Calculated properties

PBE+D3 predicts that delafossite CuGaO₂ (remark: without LO-TO splitting) has an ω_max(Γ) of 696 cm-1. As measured, CuGaO2 (R-3m) has a highest zone-centre phonon of 729 cm⁻¹ (rhombohedral delafossite, Raman spectroscopy).
BLYP predicts that InN (remark: without LO-TO splitting) has an ω_max(Γ) of 518 cm-1. In experiments on InN (F-43m), the highest zone-centre phonon is 457 cm⁻¹ (film, Raman scattering).
PBE predicts that NaCl-type LaS (remark: without LO-TO splitting) has an ω_max(Γ) of 252 cm-1.
r2SCAN, harmonic gives Mg3Al2Si3O12 [Ia-3d] (remark: without LO-TO splitting) an ω_max(Γ) of 1068 cm-1.
r2SCANh predicts that V2AlC MAX phase [P63/mmc] (remark: without LO-TO splitting) has an ω_max(Γ) of 710 cm-1.
r2SCAN predicts that cubic SrF₂ (remark: without LO-TO splitting) has an ω_max(Γ) of 288 cm-1. In experiments on SrF2 (Fm-3m), the highest zone-centre phonon is 383 cm⁻¹ (fluorite, 300 K).
AM05 gives Ag₂WO₄ [No. 34] (remark: without LO-TO splitting) an ω_max(Γ) of 871 cm-1. In the lab, Ag2WO4 (Fd-3m) shows a highest zone-centre phonon of 912 cm⁻¹ (powder, micro-Raman).
PET-OMat, harmonic, on a structure that the potential relaxed and DFT didn't predicts that cubic spinel CdCr₂O₄ (remark: without LO-TO splitting) has an ω_max(Γ) of 655 cm-1. Experiment gives it a highest zone-centre phonon of 647 cm⁻¹ (cubic spinel, single crystal, 290 K, Raman scattering).
r2SCANh gives t-Na₃PS₄ (remark: without LO-TO splitting) an ω_max(Γ) of 571 cm-1. In the lab, it shows a highest zone-centre phonon of 570 cm⁻¹ (powder, 100 K, Raman).
optB88-vdW predicts that double perovskite Ba₂MgWO₆ (remark: without LO-TO splitting) has an ω_max(Γ) of 790 cm-1. In the lab, it shows a highest zone-centre phonon of 812 cm⁻¹ (powder, Raman).
revTPSS gives antifluorite Mg₂Si (remark: without LO-TO splitting) an ω_max(Γ) of 281 cm-1. In experiments on Mg2Si (Fm-3m), the highest zone-centre phonon is 267 cm⁻¹ (at 300 K).
OFR2 predicts that Ta₄AlC₃ [No. 194] (remark: without LO-TO splitting) has an ω_max(Γ) of 673 cm-1. In the lab, it shows a highest zone-centre phonon of 685 cm⁻¹ (α, highest Raman-active mode, E1g, Raman spectroscopy).
r2SCANh predicts that chalcopyrite AgGaS2 [I-42d] (remark: without LO-TO splitting) has an ω_max(Γ) of 366 cm-1. Experimentally, it has a highest zone-centre phonon of 368.3 cm⁻¹ (E(TO) mode).
revPBE+D3 predicts that YbPO₄ [No. 141] (remark: without LO-TO splitting) has an ω_max(Γ) of 1019 cm-1. Measurements on it find a highest zone-centre phonon of 1065 cm⁻¹ (295 K, micro-Raman).
PET-OMAD, harmonic, on a structure that the potential relaxed and DFT didn't gives KPb₂Cl₅ [No. 14] (remark: it relaxed far from the starting structure; without LO-TO splitting) an ω_max(Γ) of 207 cm-1.
optB86b-vdW gives rock-salt BaSe [No. 225] (remark: without LO-TO splitting) an ω_max(Γ) of 109 cm-1. As measured, BaSe (Fm-3m) has a highest zone-centre phonon of 100 cm⁻¹ (infrared reflection TO mode).
LAK predicts that K₃SbS₄ [No. 36] (remark: without LO-TO splitting) has an ω_max(Γ) of 380 cm-1. As measured, it has a highest zone-centre phonon of 390 cm⁻¹ (powder, Raman).
PBEsol gives ceria (CeO₂) [No. 225] (remark: without LO-TO splitting) an ω_max(Γ) of 434 cm-1. When CeO2 (Fm-3m) is measured, the highest zone-centre phonon is 465 cm⁻¹ (fluorite).
PET-OMAD, harmonic, on a structure that the potential relaxed and DFT didn't predicts that tarapacaite (K₂CrO₄) (remark: without LO-TO splitting) has an ω_max(Γ) of 952 cm-1.
PBEsol, harmonic, on the crystal relaxed again in that predicts that scheelite-type BaWO₄ (remark: without LO-TO splitting) has an ω_max(Γ) of 920 cm-1. Experimentally, it has a highest zone-centre phonon of 926 cm⁻¹ (scheelite, single crystal, 300 K, Raman scattering).
r2SCAN+D4 gives Ta3N5 [Cmcm] (remark: without LO-TO splitting) an ω_max(Γ) of 904 cm-1. As measured, Ta3N5 (orthorhombic Ta3N5, Cmcm) has a highest zone-centre phonon of 910 cm⁻¹ (film, 300 K, Raman spectroscopy).
vdW-DF2 predicts that CdSiP₂ chalcopyrite (remark: without LO-TO splitting) has an ω_max(Γ) of 422 cm-1.
PET-MAD, harmonic, on a structure that the potential relaxed and DFT didn't gives Ti₂InC MAX phase (remark: without LO-TO splitting) an ω_max(Γ) of 616 cm-1.
PBEsol predicts that KV₄O₁₀ [No. 63] (remark: without LO-TO splitting) has an ω_max(Γ) of 1058 cm-1.